Calculated properties

InGaWO6 [No. 163] was studied in GGA-PBEsol (remark: doubtful), where its directionally averaged hole effective mass (harmonic mean) equals 2.048 m_0.
Within LDA, BeCu2SiS4 [I-4] is found to have an E − E(I-42m ordering) of -32.40 meV/atom.
Within r²SCAN, NbWMo2 [No. 225] is found to have a density ρ of 12.03 g/cm³, an avg. NN distance rNN of 2.759 Å, a length of lattice vector a of 6.372 Å and a mean distance d_avg of the 8 nearest atoms from the Mo site of 2.759 Å.
Ge3Sn3Si2 [Cm] was studied in GGA-PBEsol, where its volume per atom equals 26.1 Å3/atom.
Within r²SCAN, Mo2Co [No. 140] (-2.25% uniaxial strain along [110]) is found to have a volume per atom of 13.7 Å3/atom.
Sc4BiTe3 [No. 47] was studied in MACE-MPA-0 (machine-learned potential), where its volume per atom equals 26.1 Å3/atom.
Ag3AuCd2Ge2S4Se4 [No. 5] was studied in SCAN0, where its computed minimum direct band gap equals 2.282 eV.
Within HSE12, Cs2SnCl2At2 [No. 139] is found to have an electron band mass of 0.30 m_0.
Within BEEF-vdW, IrRuO3 [No. 221] (remark: doubtful) is found to have a volume per atom of 11.9 Å3/atom.
Ag5Si2 [No. 2] was studied in GGA-PBEsol, where its computed band gap Eg equals 0.00 eV.
MgLa2CrO6 [No. 148] (-1.6% biaxial strain in the (0001) plane) was studied in r²SCAN, where its density of electronic states g(E) within roughly 0.2 eV on either side of the Fermi level equals 0.504 states/eV per atom, its spin polarization near the Fermi level equals 100 %, its maximum spin magnetic moment on a single atom equals 2.022 Bohr magnetons, its strain energy equals 6.985 meV/atom and its average in-plane stress (σxx + σyy)/2 (tensile > 0) equals -5.808 GPa.
Ga3AlNP3 [No. 160] was studied in PET-MAD-S 1.6 (machine-learned potential), where its volume per atom equals 18.0 Å3/atom.
Within GGA-PBEsol, In5AlP5Sb [No. 156] (+1% uniaxial strain along [1-100]) is found to have a strain energy of 0.477 meV/atom and a longitudinal stress in uniaxial tension (+) or compression (−) of 0.719 GPa.
Within PBEsol+D3(BJ), Bi2O2Se [I4/mmm] is found to have a directionally averaged hole effective mass (harmonic mean) of 0.466 m_0. In experiments on Bi2O2Se (I4/mmm), the hole mass is 2.41 m_e (single crystal, longitudinal, ARPES).
Rb3TcO4 [No. 121] (-2% uniaxial strain along [100]) was studied in WC, where its electron band mass equals 1.47 m_0.
Pb3SnS4 [No. 65] was studied in PBE0, where its computed minimum direct band gap equals 1.089 eV.
MnGa2Al6 [No. 189] (+2% uniaxial strain along [0001]) was studied in mBEEF, where its strain energy equals 2.140 meV/atom and its longitudinal stress in uniaxial tension (+) or compression (−) equals 1.519 GPa.
Mn2Ru5Co [P3m1] was studied in SevenNet-l3i5 (machine-learned potential), where its elastic stiffness constant C44 equals 60.15 GPa, its Poisson's ratio (Hill) equals 0.322, its polycrystalline P-wave velocity equals 5.709 km/s, its polycrystalline transverse sound velocity equals 2.923 km/s and its Debye temperature ΘD from the average sound velocity equals 406.0 K.
Within HSE, Cs2PdMgBr6 [I4/mmm] is found to have an enthalpy of formation of -1.44 eV atom⁻¹.
Within r²SCAN+rVV10, Hf2VS6 [R-3] (at 3 GPa) is found to have a computed band gap Eg of 0.00 eV.
ordered Hf0.5Ti0.5O2 [No. 6] was studied in LDA, where its directionally averaged hole effective mass (harmonic mean) equals 1.309 m_0.
Within HSE, Ba2FePbO6 [No. 225] (at 6 GPa) (remark: not the ground state) is found to have a density of electronic states g(E) within roughly 0.2 eV on either side of the Fermi level of 0.089 states/eV per atom, a spin polarization near the Fermi level of 100 % and a maximum spin magnetic moment on a single atom of 3.621 Bohr magnetons.
Within r²SCAN, Sr2LuNbO6 [No. 12] (remark: doubtful) is found to have an electron band mass of 0.83 m_0.
Ta3B2 [No. 127] (-3% biaxial strain in the (110) plane) was studied in rSCAN, where its density of electronic states g(E) within roughly 0.2 eV on either side of the Fermi level equals 0.248 states/eV per atom.